Simulation summary

| formula | symmetry | theory | mean atomic volume [A^3/atom] | expt. |
|---|---|---|---|---|
| lithium lanthanum arsenide (Li$_3$La$_2$As$_3$) | P6$_3$/mcm | r²SCAN+rVV10 | 25.1 | - |
| magnesium molybdenum oxide (Mg$_2$Mo$_3$O$_8$) | P6$_3$mc | r²SCAN | 10.9 | volume 10.93 Å³/atom (293 K, diffraction) |
| bismuth magnesium iodide (BiMg$_3$I$_3$) | I4$_1$32 | r²SCAN+rVV10 | 38.5 | - |
| copper gold silicide (Cu$_{11}$Au$_7$Si$_2$) | P1 | r²SCAN | 13.8 | - |
| Nb4SiSe8 | P63mc | r²SCAN+rVV10 | 20.9 | - |
| tungsten molybdenum gallium silicide (WMo$_2$GaSi$_5$) | C2 | r²SCAN | 13.6 | - |
| Pr$_2$Si$_2$O$_7$ | P$\bar{1}$ | HSE06 | 13.2 | Pr2Si2O7 (P21/c): volume 13.87 Å³/atom (diffraction) |
| Ca-Ag compound Ca$_5$Ag$_3$ | I4/mcm | r²SCAN+rVV10 | 29.1 | volume 30.32 Å³/atom (diffraction) |
| inverse Heusler CoMn$_2$Si | F$\bar{4}$3m | r²SCAN | 11.2 | - |
| zinc-blende ZnTe | - | HSE06+D3 | 27.6 | volume 28.08 Å³/atom (diffraction) |
| Sn2(BF4)F3 | Pnma | r²SCAN+rVV10 | 15.2 | Sn2(BF4)F3 (P21/c): volume 16.80 Å³/atom (diffraction) |
| lithium cobalt boride (LiCo$_3$B$_2$) | P6/mmm | r²SCAN | 10.0 | - |
| magnesium aluminum oxide (MgAl$_2$O$_4$) | I4$_1$/amd | r²SCAN | 9.3 | MgAl2O4 (Fd-3m): volume 9.45 Å³/atom (diffraction) |
| Al$_2$SiS | I$\bar{4}$2d | r²SCAN | 21.6 | - |
| Mo3ZnSi5 | P3221 | r²SCAN | 13.6 | - |
| La$_2$Si$_3$O$_9$ | P6$_3$/m | r²SCAN | 14.5 | - |
| bismuth selenide (BiSe$_2$) | P$\bar{3}$m1 | rev-vdW-DF2 | 26.9 | - |
| Bi$_3$AcK$_3$RbS$_8$ | R32 | r²SCAN+rVV10 | 28.4 | - |
| strontium dysprosium silicide (SrDy$_3$Si$_4$) | Pmn2$_1$ | r²SCAN+rVV10 | 22.6 | - |
| TaO(AsO4) | C2/c | r²SCAN | 13.6 | - |
| brannerite-type V$_2$CuO$_6$ | C2/m | r²SCAN+U+rVV10 | 10.6 | - |
| LaAcGaN3 | C2/c | r²SCAN+rVV10 | 16.1 | - |
| nickel aluminum silicide (Ni$_9$AlSi$_2$) | P$\bar{3}$m1 | r²SCAN | 10.6 | - |
| Nb$_5$Ba$_2$HO$_9$ | P4/mmm | r²SCAN | 12.6 | - |
| cadmium beryllium telluride (CdBe$_4$Te$_5$) | C2 | r²SCAN+rVV10 | 24.5 | - |
| HfAl$_3$Zn$_8$Mg$_{24}$Li$_3$O$_{40}$ | P3 | r²SCAN | 9.4 | - |
| Hf3ZrNi4 | Pmm2 | r²SCAN | 16.1 | - |
| cerium thorium zirconium oxide (CeTh$_6$ZrO$_{16}$) | R$\bar{3}$m | r²SCAN | 14.1 | - |
| SrCdB2O5 | P21/c | r²SCAN | 12.4 | SrCdB2O5 (C2/c): volume 11.88 Å³/atom (296 K, diffraction) |
| K-Na-Li compound K$_2$Na$_{12}$Li | P4$_2$/mnm | r²SCAN | 41.0 | - |
| titanium gallium germanide (Ti$_4$GaGe) | P$\bar{6}$m2 | revTPSS | 15.5 | - |
| barium palladium hafnium oxide (Ba$_2$PdHfO$_5$) | P4/mmm | HSE06 | 15.3 | - |